B1 potassium hydride
functional: DFT-PBE
E_form: -0.20 eV atom⁻¹
lab value: formation enthalpy -58 kJ/mol (298 K, calorimetry)

Mg2GeSe4 (Pnma)
functional: optB88-vdW
volume: 24.3 Å^3/atom

Ba5Ta4O15 (P-3m1), on the r2SCAN structure
functional: G0W0 from PBE
calculated minimum direct band gap: 4.95 eV

Yb2CdS4 (Fd-3m)
functional: HSE06+D3
spin moment at the Yb site: 0.98 μ_B

spinel cadmium indium oxide
functional: r2SCANh
a: 9.172 Å
lab value: a = 9.167 Å (spinel)

chromium dichloride (Pnnm)
functional: PBE0
calculated minimum direct band gap: 4.70 eV

magnesium metaniobate (Pbcn)
functional: PBE0
static dielectric constant κ: 21.6
lab value: static permittivity 21 (ceramic, 298 K)

OsAl2 (I4/mmm)
functional: MS2
volume: 13.8 Å^3/atom

dicadmium stannate (Pbam), r2SCAN-optimized structure
functional: TASK
calculated E_gap: 2.02 eV

mullite-type BiMn2O5
functional: HSE06, corrected for spin-orbit coupling
E_form: -1.55 eV atom⁻¹

fersmite (calcium metaniobate)
functional: HSEsol
E_form: -3.03 eV atom⁻¹
lab value: formation enthalpy -2675.2 kJ/mol (298 K)

Ba2In2Se5 (Pbca)
functional: rev-vdW-DF2
a: 12.292 Å
b: 13.672 Å
c-axis length: 13.193 Å
lab value: a = 12.225, b = 13.657, c = 13.182 Å (diffraction, on the paper's own axes)

diiron phosphide (P-62m)
functional: revTPSS
E_form: -0.50 eV atom⁻¹
lab value: formation enthalpy -160.2 kJ/mol, or -0.5535 eV/atom (298 K)

zinc-blende copper monoiodide
functional: RPBE
static dielectric constant κ: 8.5
lab value: static permittivity 6.5

KAl3(SO4)2(OH)6 (R-3m)
functional: DFT-r2SCAN
G (polycrystalline average): 53.2 GPa
Young's modulus (isotropic average): 125 GPa
aggregate Poisson's ratio: 0.179
elastic tensor component C11: 194 GPa
elastic tensor component C12: 49.2 GPa
elastic tensor component C13: 25.9 GPa

C15 NbCo2
functional: BLYP
E_form: -0.13 eV atom⁻¹
lab value: formation enthalpy -13.7 kcal/mol (298 K)

LaNi12B6 (Cmc21)
functional: rVV10
E_form: -0.35 eV atom⁻¹

PrNi5 (P6/mmm)
functional: DFT-PBEsol
volume: 13.6 Å^3/atom
lab value: volume 14.12 Å³/atom (diffraction)

Ba (Im-3m)
functional: MS2
elastic tensor component C33: 11.7 GPa
elastic tensor component C44: 10.1 GPa
elastic tensor component C66: 10.1 GPa
lab value: C44 9.5 GPa (single crystal)

GdVO4 (I41/amd)
functional: AM05
elastic tensor component C33: 303 GPa
elastic tensor component C44: 42.7 GPa
elastic tensor component C66: 15.1 GPa

CdSb-type zinc monoantimonide
functional: revPBE
volume: 25.9 Å^3/atom
lab value: volume 24.41 Å³/atom (diffraction)

Bi2MoO6 (P21/c)
functional: PBE+U
clamped-ion dielectric permittivity ε(∞): 5.38

Ni3Sn4 (C2/m)
functional: DFT (LDA)
K0: 125 GPa

A15 V3Ge (Pm-3n)
functional: revPBE+D3
spin moment at the V site: 0.00 μ_B